In the lab, SiC (F-43m) shows a volume of 10.35 Å³/atom (diffraction). According to PBEsol, 3C-silicon carbide in F-43m, cubic has an atomic volume of 10.3 Å³ per atom.

At the PET-OMat-S (machine-learned potential) level, ordered inverse spinel magnesium orthotitanate (under biaxial strain of -4.5% in the (001) plane) shows an atomic volume of 10.6 Å³ per atom.

According to GFN1-xTB (tight binding), IrPtNi6Si8 in Pm, monoclinic (under biaxial strain of -2.4% in the (001) plane) (remark: doubtful: it relaxed to a cell whose proportions differ from the given one's by over 8%) has an atomic volume of 14.2 Å³ per atom.

In the lab, unstrained HfSiO4 (I41/amd) shows a volume of 10.73 Å³/atom (diffraction). According to PBE, HfSiO4 in F-43m (+1% biaxial strain in the (111) plane) has an atomic volume of 23.5 Å³ per atom.

In experiments on InSb (F-43m), the volume is 33.98 Å³/atom (diffraction). At the PBE level, indium antimonide-I shows an atomic volume of 36.2 Å³ per atom.

According to PBE, SnGeSi2O8 in C2, monoclinic (under biaxial strain of -3% in the (001) plane) has an atomic volume of 15.4 Å³ per atom.

Experiment gives AlTaO4 (C2/m) a volume of 11.73 Å³/atom (diffraction). According to PET-OMAD-S (machine-learned potential), AlTaO4 in C2/m has an atomic volume of 11.8 Å³ per atom.

Experiment gives TaVO5 (Pnma) a volume of 16.19 Å³/atom (diffraction). According to PBE, TaVO5 in Pm has an atomic volume of 12.9 Å³ per atom.

At the PBE+U level, Rb2AgCrF6 in Fm-3m, cubic shows an atomic volume of 17.0 Å³ per atom.

At the CHGNet 0.3.0 (machine-learned potential) level, Cd5HgSe3Te3 in Cm, monoclinic ([100] axis strained uniaxially by -0.5%) shows an atomic volume of 33.2 Å³ per atom.

According to AM05, SiGe5P8 in Pm, monoclinic (at p = 4 GPa) has an atomic volume of 20.6 Å³ per atom.

At the rev-vdW-DF2 level, BeMnPCl in Cm, monoclinic shows an atomic volume of 19.3 Å³ per atom.

According to rev-vdW-DF2, WReSTe3 in P3m1 has an atomic volume of 23.5 Å³ per atom.

At the PET-OMat-S (machine-learned potential) level, CrReS4 in P2/m, monoclinic shows an atomic volume of 16.0 Å³ per atom.

At the MACE-MPA-0 (machine-learned potential) level, scandium arsenate (ScAsO4) in I-4, tetragonal shows an atomic volume of 21.7 Å³ per atom.

At the PBE level, Hf4Si3Ge in P2/m shows an atomic volume of 18.0 Å³ per atom.

According to LDA, Ga3AlP4 in Amm2, orthorhombic (at p = 1.5 GPa) has an atomic volume of 19.8 Å³ per atom.

At the PBEsol level, Li2NiAlO4 in C2/m, monoclinic shows an atomic volume of 8.2 Å³ per atom.

At the r2SCAN level, YAlGa6N8 in C2/m, monoclinic shows an atomic volume of 10.0 Å³ per atom.

At the PET-OMAD-S (machine-learned potential) level, Cd3Cu3P4 in P-42m, tetragonal (at p = 6 GPa) shows an atomic volume of 17.6 Å³ per atom.

According to rigid-ion Morse (force field), SnSi2O6 in C2, monoclinic has an atomic volume of 14.8 Å³ per atom.

Measurements on unstrained LuBi2O4Cl (P4/mmm) find a volume of 16.18 Å³/atom (diffraction). At the PET-OMat-S+D3(BJ) (machine-learned potential) level, LuBi2O4Cl in P4/mmm, tetragonal (under biaxial strain of -1.5% in the (001) plane) shows an atomic volume of 15.9 Å³ per atom.

At the PBE level, BiFe2AlO6 in R3, rhombohedral (under biaxial strain of -3% in the (0001) plane) shows an atomic volume of 11.0 Å³ per atom.

According to PBEsol, SnSiO4 in C2221 (remark: doubtful) has an atomic volume of 15.9 Å³ per atom.